Simulation summary

When AlInO$_{3}$ (Cm, No. 8) is calculated with HSE06@PBE, the calculated smallest direct gap is 3.726 eV.
We ran DFT (PBE) on KLaO$_{2}$ (R$\bar{3}$m, No. 166) and found that its calculated smallest direct gap is 3.773 eV.
When AlGa$_{5}$N$_{6}$ (P3m1, No. 156) is calculated with PBE+D3, the calculated smallest direct gap is 2.180 eV.
We ran HSE06@PBE on SnZnO2 (P4mm) (at 1 GPa) and found that its calculated smallest direct gap is 2.276 eV.
When Cl$_{3}$InTl$_{2}$ (Cmmm, No. 65) is calculated with HSE06@PBE, the calculated smallest direct gap is 2.044 eV.
Experiment gives GaP (P63mc) a band gap of 2.19 eV (nanostructure, film, 10 K, photoluminescence excitation). When wurtzite GaP (P63mc) is calculated with HSE06@PBE, the calculated smallest direct gap is 2.026 eV.
When Cu$_{2}$GaO$_{4}$Sc (P$\bar{3}$m1, No. 164) (+0.8% [0001] uniaxial strain) is calculated with DFT (PBEsol), the calculated smallest direct gap is 1.512 eV.
When In2PAs (P-4m2) is calculated with HSE06@PBE, the calculated smallest direct gap is 0.924 eV.
Experiment gives NbO6Pb2Sc (alloy, Pm-3m) a band gap of 3.2 eV (optical absorption edge). We ran DFT (PBE) on NbO$_{6}$Pb$_{2}$Sc (Pmm2, No. 25) and found that its calculated smallest direct gap is 2.361 eV.
We ran HSE06@PBE on Mo2S3Te (P3m1) (-1.5% biaxial strain in the (0001) plane) and found that its calculated smallest direct gap is 1.556 eV.
In experiments on unstrained O3SrTi (perovskite, Pm-3m), the smallest direct gap is 3.75 eV (ellipsometry). We ran GW (G0W0 from PBE) on cubic O$_{3}$SrTi ((001) biaxial strain, ε = +1%) and found that its calculated smallest direct gap is 3.490 eV.
We ran HSE06@PBE on HfMoO$_{5}$ (C2/m, No. 12) (-0.8% [100] uniaxial strain) and found that its calculated smallest direct gap is 3.647 eV.
We ran HSE03 on S$_{8}$Sn$_{2}$TiZr (C2/m, No. 12) ((001) biaxial strain, ε = -2.4%) and found that its calculated smallest direct gap is 0.798 eV.
When a 2D sheet of P is calculated with HSE06@PBE, the calculated smallest direct gap is 2.885 eV.
We ran DFT (PBE) on a 2D sheet of PtS$_{2}$ (isotropic in-plane strain of +2%) and found that its calculated smallest direct gap is 1.736 eV.
When Ge$_{2}$InSbTe$_{5}$ (Cm, No. 8) (lattice parameters set to Ge$_{2}$BiSbTe$_{5}$ values) is calculated with HSE06 hybrid DFT, the calculated smallest direct gap is 0.675 eV.
In the lab, InP (P63mc) shows a band gap of 1.42 eV (nanostructure, 300 K, photoluminescence). We ran DFT-LDA on wurtzite InP (P6$_{3}$mc, No. 186) and found that its calculated smallest direct gap is 0.493 eV.
We ran DFT (PBE) on HfPtSSe$_{3}$ (P3m1, No. 156) (remark: doubtful: the gap is so narrow that the bands may be crossed or inverted) and found that its calculated smallest direct gap is 0.905 eV.
We ran HSE06 hybrid DFT on LiNaO$_{6}$Ta$_{2}$ (R3, No. 146) and found that its calculated smallest direct gap is 6.185 eV.
When unstrained NaTaO3 (perovskite, Pnma) is measured, the band gap is 4.0 eV (powder, solid-state synthesis at 850 °C). When cubic NaTaO3 (Pm-3m) (+3% shear strain between [110] and [001]) is calculated with PBE0@PBE, the calculated smallest direct gap is 5.442 eV.
When thortveitite-type In$_{2}$O$_{7}$Si$_{2}$ ((100) biaxial strain, ε = +0.75%) is calculated with PBE+D3(BJ), the calculated smallest direct gap is 2.516 eV.
We ran HSE06 hybrid DFT on AlGaInO$_{6}$Sc (R3, No. 146) and found that its calculated smallest direct gap is 4.826 eV.
We ran PBE0 on wurtzite Si$_{0.5}$Ge$_{0.5}$ (biaxially strained by +2.4% in the (10$\bar{1}$0) plane, cell otherwise fixed) and found that its calculated smallest direct gap is 1.606 eV.
We ran PBE0@PBE on double perovskite Ba$_{2}$CaO$_{6}$Te and found that its calculated smallest direct gap is 5.843 eV.
We ran GLLB-SC on CaO$_{6}$SrTi$_{2}$ (Cmcm, No. 63) ((010) biaxial strain, ε = -2.25%) and found that its calculated smallest direct gap is 4.433 eV.
When Ba$_{3}$F$_{2}$O$_{5}$Sc$_{2}$ (I4/mmm, No. 139) is calculated with PBE0, the calculated smallest direct gap is 6.538 eV.
In the lab, O6PbV2 (Pnma) shows a band gap of 2.6 eV. We ran HSE06 hybrid DFT on O$_{6}$PbV$_{2}$ (C2/m, No. 12) and found that its calculated smallest direct gap is 3.321 eV.
Experiment gives BiClO (P4/nmm) at ambient pressure a smallest direct gap of 3.5 eV (298 K, optical absorption). We ran GW (G0W0 from PBEsol) on tetragonal BiClO (P4/nmm, No. 129) (at 4 GPa) and found that its calculated smallest direct gap is 3.790 eV.
We ran HSE06 hybrid DFT on Y2BiSbO7 (Imma) and found that its calculated smallest direct gap is 4.001 eV.
We ran vdW-DF-C09 on Mg6S3Te2Se (P31m) (-0.5% biaxial strain in the (0001) plane) and found that its calculated smallest direct gap is 1.964 eV.
When GeO$_{8}$SiSn$_{2}$ (Cmmm, No. 65) (at 2 GPa) is calculated with HSE06@PBE, the calculated smallest direct gap is 3.425 eV.
We ran HSE06 hybrid DFT on Pb2HfTiO6 (Pmm2) and found that its calculated smallest direct gap is 3.666 eV.